DFT results

[r2SCAN] Pd2InF8 (C2/m) (remark: doubtful: it includes the strain energy of another functional's geometry): heat of formation = -1.86 eV per atom
[PET-OMAD-S (machine-learned potential)] InAl₂P₃ (Imm2, no. 44), at 4 GPa: V/N = 20.9 A^3/atom
[PET-OMat-S (machine-learned potential)] LiPbNO (R3m): V/N = 15.1 A^3/atom
[DD-RSH-CAM] K2AgOBr (P4/mmm), on the lattice of K2NaOBr: calculated energy band gap = 3.42 eV
[r2SCAN] Au₃Si (I4/mcm, no. 140) (remark: doubtful: it includes the strain energy of another functional's geometry): heat of formation = 0.19 eV per atom
[r2SCAN] ordered AlP₀.₈₇₅As₀.₁₂₅ (F4̄3m, no. 216) (remark: without LO-TO splitting): highest Γ-point phonon frequency = 434 cm^-1
[r2SCAN] YAgSn₂S₄ (P2/m, no. 10), +2% uniaxial strain along [001]: E_strained − E_unstrained = 2.170 meV per atom, σ (uniaxial, tension positive) = 1.527 GPa
[DD-PBE0] K₂PtSe₂ (Immm, no. 71), +1.5% shear strain between [100] and [010]: calculated lowest direct bandgap = 2.826 eV
[r2SCAN] LiNbO3-type ZnSnO3 (R3c), +4.5% uniaxial strain along [1-100]: E_strained − E_unstrained = 15.89 meV per atom, σ (uniaxial, tension positive) = 9.911 GPa
[BLYP] ω-iron: V/N = 12.5 A^3/atom [experiment: Fe (Im-3m): volume = 11.84 Å³/atom (diffraction)]
[optB88-vdW] Cs₂AsOF₅ (I4mm, no. 107) (remark: doubtful: it includes the strain energy of another functional's geometry): heat of formation = -2.50 eV per atom
[HSE06] Ge₃Pb₅ (R3m, no. 160): calculated energy band gap = 0.00 eV